Simulation summary

Compound, Symmetry, Case, Theory, Remark, Result, measured
CdFeO₄, Imma, under 9 GPa, GGA-PBEsol, -, largest spin moment on one atom 1.630 μB, -
2H-BaMnO3, P63/mmc, spins ferromagnetic, GGA-PBEsol, -, largest spin moment on one atom 2.685 μB, "BaMnO3 (P63/mmc): ordered moment = 1.31 μB (for Mn, 1.7 K, neutron powder diffraction)"
VNaS₂, C2/m, "+4.5% equibiaxial strain in (001), other strain components zero", GGA-PBE, -, largest spin moment on one atom 1.860 μB, -
CrOCl, -, "sheet, +0.8% biaxial strain in its plane", revPBE, -, largest spin moment on one atom 3.071 μB, -
NiFeO₂, C2/m, (100)-plane biaxial strain: +2%, GGA-PBEsol, -, largest spin moment on one atom 3.399 μB, -
FeRb₃As₂O₈, C2/m, -, r²SCAN, -, largest spin moment on one atom 4.180 μB, -
CdFe2O4, I41/amd, -2% biaxial strain in the (001) plane, GGA-PBE, -, largest spin moment on one atom 3.679 μB, -
MnCaO₂, C2/m, -, BLYP, -, largest spin moment on one atom 4.509 μB, -
BaCoV3O8, R-3m, -, r²SCAN, -, largest spin moment on one atom 2.620 μB, -
W₂CoTlO₈, P1, -, r²SCAN, -, largest spin moment on one atom 3.120 μB, -
Cu2Sc3GaO8, R-3m, -, HSE, -, largest spin moment on one atom 0.803 μB, -
Co₃Ta₃Ge₂Si, P2₁/m, -, GGA-PBE, -, largest spin moment on one atom 0.000 μB, -
ordered MnZr₀.₅Ti₀.₅O₃, R3, (0001)-plane biaxial strain: +0.75%, LDA, -, "largest spin moment on one atom 4.210 μB; energy relative to the unstrained cell 1.143 meV/atom; mean in-plane stress, positive in tension 2.506 GPa", -
barium hypomanganate, R-3m, -, RPBE, -, largest spin moment on one atom 1.585 μB, -
CrVAg₂O₄, P2/c, -, PBE+U, -, largest spin moment on one atom 2.930 μB, -
FeTiSr₂O₆, P4/mmm, -, HSEsol, -, largest spin moment on one atom 3.388 μB, -
Ba6VSiO10, I-42m, -, r²SCAN, -, largest spin moment on one atom 0.887 μB, -
daubréelite (iron thiochromite), -, under 2.5 GPa, GGA-PBE, -, largest spin moment on one atom 2.882 μB, "FeCr2S4 (Fd-3m) at ambient pressure: ordered moment = 4.2 μB (powder, for Fe, neutron diffraction)"
MnLi₆Cl₈, Fm-3m, -, HSEsol, -, largest spin moment on one atom 4.545 μB, -
FeScLa₂O₆, R-3, -, GGA-PBEsol, -, largest spin moment on one atom 0.920 μB, -
Li2CoCl4, Cmmm, -4.5% biaxial strain in the (001) plane, GGA-PBE, -, "largest spin moment on one atom 2.506 μB; energy relative to the unstrained cell 14.68 meV/atom; mean in-plane stress, positive in tension -2.784 GPa", "unstrained Li2CoCl4 (Cmmm): ordered moment = 2.1 μB (for Co, 1.5 K, zero-field neutron powder diffraction)"
Zn₄FeRb₂Sb₄, Cmcm, -, GGA-PBE, -, largest spin moment on one atom 2.890 μB, -
RuCePO, P4/nmm, under 10 GPa, GGA-PBE, "doubtful: the run may have ended in a false, metastable or unconverged electronic or spin state", largest spin moment on one atom 0.000 μB, -
C14 Fe₂Ti, -, "-2.4% equibiaxial strain in (0001), other strain components zero", LDA, doubtful, largest spin moment on one atom 0.000 μB, "Fe2Ti (P63/mmc): ordered moment = 1.4 μB (for Fe, the largest, on the 6h site, at 4 K)"